Calculated properties

formula, space group, system, functional, remark, result, lab value
HfMo2Nb2C5, Imm2, -, DFT (PBEsol), -, density of states N(E) averaged over approximately E_F ± 0.4 eV 0.448 states/eV per atom, -
LaYScAlO6, I-4, -, DFT (PBEsol), -, energy relative to the composition-weighted average of LaYAl2O6 and LaYSc2O6 in their I-42m forms -1.853 meV per atom, -
3R-WS2, R3m, "sheet, 1 layer", r2SCAN+D3(BJ), -, VBM depth below vacuum 5.9 eV, "WS2 (R3m): ionisation energy 5.74 eV (film, 1 layer)"
ordered In0.75Ga0.25Te, "I-42m, No. 121", -, PET-MAD-S 1.6 (machine-learned potential), -, atomic volume 32 Å^3/atom, -
Ga3InC6N12, "R3, No. 146", -, DFT (PBEsol), -, static dielectric constant κ 12, -
PtIr4, "I4/m, No. 87", "(110) surface, t_film = 12.9 Å", DFT-LDA, -, E_vac − E_F 5.5 eV, -
Ta6CN2, "P-31m, No. 162", "Vac_{Ta}[0] defect, 27-atom supercell, referenced to the pure elements", DFT (PBEsol), doubtful: it includes the strain energy of another functional's geometry, E_f 4.0 eV, -
TiSrLiH6, "F-43m, No. 216", "Zn_{Li} defect, sublattice concentration 1/4", revPBE, -, total spin magnetic moment of the cell 5 μB; maximum local spin moment 0.683 μB, -
Bi2Sb2S3Te3, "C2/m, No. 12", -, PBE+D3(BJ), -, formation energy per atom -0.3 eV per atom, -
molysite (FeCl3), R-3, -, rVV10, not the ground state, calculated band gap 0.4 eV, -
TiVO4, I-4m2, -, PET-OMat-S (machine-learned potential), without LO-TO splitting, maximum zone-center phonon frequency (no LO-TO splitting) 597 1/cm, -
Si13C3, "Pm, No. 6", "Cu_{i}[0] defect, Si-rich limit, 32-atom supercell", DFT-LDA, doubtful: it includes the strain energy of another functional's geometry, E_f 0.3 eV, -